| formula | space group | system | method | remark | result | measured |
|---|---|---|---|---|---|---|
| InBNP(11-20) surface | No. 160 | 10.2-Å-thick slab | PBE | - | mean nearest-neighbour distance 1.781 Å; z_max − z_min of the slab's atomic positions 8.592 Å; shortest interatomic contact 1.403 Å | - |
| Pb2GaHg2Pt | No. 166 | substitutional Ir impurity at the Pt site, 1 of 4 replaced | PET-OMat-S (machine-learned potential) | - | ΔE_sub 1.10 eV | - |
| indium monotelluride | No. 194 | freestanding sheet, 3L | r²SCAN+rVV10 | - | conduction-band effective mass 0.31 m_e | - |
| BaSrTiVO6 | Pmmm | - | revTPSS | doubtful: the smearing may have much effect on the result | highest spin magnetic moment among all atomic sites 0.877 μB | - |
| BiAgK2 | No. 63 | substitutional Ge impurity at the Bi site, doped with 25% germanium | r2SCAN | - | calculated maximum gap around the Fermi energy 0.410 eV; calculated gap between the highest occupied and lowest unoccupied levels 0.410 eV | - |
| Ga3SbAs2 | No. 156 | - | PBE | - | lattice parameter a 4.179 Å; c lattice constant 10.24 Å; density ρ 5.157 g/cm³; mean nearest-neighbour distance 2.518 Å; shortest interatomic contact 2.482 Å | - |
| CoNiGeSi3 | R3m | (11-20) surface, 7.7 Å film | PBE | - | mean nearest-neighbour distance 2.341 Å; z_max − z_min of the slab's atomic positions 6.201 Å; shortest interatomic contact 2.310 Å | - |
| β-tin nitride(0001) surface | - | 6.9-Å-thick slab | PBE+D3(BJ) | - | ionization potential 5.19 eV | Sn3N4 (Fd-3m): ionisation energy 5.9 eV (film) |